DFT results

tetragonal silver gallium oxide (AgGaO2) [I-42d] | PET-OMAD-S (machine-learned potential) | volume per atom 13.4 Å³/atom; vs observed: AgGaO2 (Pna21): volume 13.59 Å³/atom (293 K, diffraction)
tetragonal Nb2Pt [I4/mcm], P = 3 GPa | r²SCAN+SOC | volume per atom 17.5 Å³/atom
Sr4SbBr5 [C2/m] | DFT-PBEsol | volume per atom 37.2 Å³/atom
Cd2Hg2SSeTe2 [Cmm2] | DFT (LDA) | volume per atom 29.8 Å³/atom